formula  symmetry  system  functional  remark  result  experiment
trigonal CdGeN2  P3m1  on the lattice of ZnGeN2  SCAN  -  D(E) averaged from about 0.2 eV below to about 0.2 eV above E_F 0.073 states/eV per atom  -
orthorhombic La2Ag3Cu3Al4  Amm2  +1.6% uniaxial strain along [010]  PET-OMAD-S (machine-learned potential)  -  V/N 18.2 Å³/atom  -
rock-salt CrN  Fm-3m  -  MACE-MPA-0 (machine-learned potential)  not the ground state  V/N 8.7 Å³/atom  volume 8.92 Å³/atom (diffraction)
rhombohedral Pb2SSe  R-3m  -  HSE06 hybrid DFT  -  computed VBM–CBM gap 0.74 eV  PbS0.5Se0.5 (alloy, Fm-3m): band gap 0.33 eV (300 K)
Mo5B2Si  I4/mcm  -  SCAN  -  D(E) averaged from about 0.4 eV below to about 0.4 eV above E_F 0.584 states/eV per atom  -
orthorhombic HfTi3O8  Pmmm  +1.6% uniaxial strain along [010]  GFN1-xTB (tight binding)  -  strain energy 1.941 meV per atom; longitudinal stress in uniaxial tension (+) or compression (−) 3.934 GPa  -
trigonal Mo2S2SeTe  P3m1  -  PBE+D3(BJ)  -  formation energy per atom -0.71 eV/atom  -
monoclinic TaNbSb2O10  Pm  -  r2SCAN meta-GGA  -  V/N 13.7 Å³/atom  -
trigonal EuAl2Si2  P-3m1  -  DFT (PBE)  doubtful  D(E) averaged from about 0.2 eV below to about 0.2 eV above E_F 0.633 states/eV per atom; spin polarization around the Fermi energy 76.93 %  -
GaVC2  P3m1  -  DFT (PBE)  -  V/N 12.2 Å³/atom  -
Mn2STe  R-3m  -  PET-OMat-S (machine-learned potential)  not the ground state; without LO-TO splitting  maximum zone-center phonon frequency (no LO-TO splitting) 233 cm⁻¹  -
tetragonal Ba2InSbO6  P4/mmm  -  r2SCAN meta-GGA  -  isotropic shear modulus μ (Hill approximation) 85.27 GPa; isotropic Young's modulus in the Voigt–Reuss–Hill (VRH) scheme 212.5 GPa; elastic constant C11 279.9 GPa; elastic constant C12 88.55 GPa; elastic constant C13 75.28 GPa  -